Calculated properties

Ta3Ni4 (I4/mmm), +1% uniaxial strain along [100] by DFT-r2SCAN -> calculated energy gap 0.0 eV
Al₄Fe₅Cr (P4/mmm), +2.25% uniaxial strain along [001], other dimensions held by PBEsol+DMFT -> calculated energy gap 0.0 eV
CoMoTi₄ (Cmmm) by DFT (LDA) -> calculated energy gap 0.0 eV
Mn₂Li₁₄O₉ (P-3) by HISS -> calculated energy gap 4.9 eV
SnZnBeGeP₄ (Aem2) by DFT-HSE06 -> calculated energy gap 1.2 eV
InLa₃O (Pm-3m), on the lattice of Gd3InO by PBEsol+SOC -> calculated energy gap 0.0 eV; vs measured: unstrained InLa3O (perovskite, Pm-3m): band gap 0 eV (a metal, no gap)
Hf₂GeAs₃ (P-4m2) by DFT-HSE06 -> calculated energy gap 0.0 eV
CoPdO₂ delafossite, +3% shear strain between [1-100] and [0001] by DFT-HSE06 -> calculated energy gap 0.0 eV; vs measured: unstrained CoPdO2 (delafossite, R-3m): band gap 0 eV (metallic, no gap)